Simulation summary

| Compound | Symmetry | Theory | Formation energy [eV/atom] | expt. |
|---|---|---|---|---|
| YCo₂B₂N | I4/mmm, No. 139 | r²SCAN | -0.78 | - |
| MgP₂O₆ | C2, No. 5 | r²SCAN | -2.55 | - |
| Ti2PtH2 | I4/mmm | r²SCAN | -0.69 | - |
| Cd₃S₂Br₂ | R-3m, No. 166 | HSE06+D3 | -0.82 | - |
| intermetallic Rb₂Au₃Bi | R3m, No. 160 | PBE | -0.29 | - |
| carbon nitride imide (C₂HN₃) | - | PBEsol | 0.09 | - |
| Mg6V4O13(AsO4)2 | C2/m | r²SCAN | -2.53 | - |
| aluminum chromium nitride (AlCr₃N₄) | Pm-3m, No. 221 | r²SCAN | -0.99 | - |
| sodium silver palladium chloride (NaAgPdCl₆) | P312, No. 149 | r²SCAN | -0.89 | - |
| Ca₂MgPN | Ima2, No. 46 | r²SCAN | -1.13 | - |
| β-AgIO₃ | - | r2SCAN+D4 | -0.35 | AgIO3 (Pca21): formation enthalpy -42.02 kcal/mol (298 K) |
| CrB-type YSi | - | PBEsol | -0.93 | formation enthalpy -135 kJ/mol (298 K) |
| NaLiSr2H6 | Fm-3m | r2SCAN+rVV10 | -0.51 | - |
| hexagonal CsCdCl3 | P63/mmc | r2SCAN+rVV10 | -1.86 | formation enthalpy -873 kJ/mol (6-layer polytype, powder, 298.1 K, solution calorimetry) |
| calcium beryllium phosphide (CaBe₂P₂) | P-3m1, No. 164 | r2SCAN+rVV10 | -0.87 | - |
| HCl | Cmc21 | r2SCAN+D4 | -0.62 | - |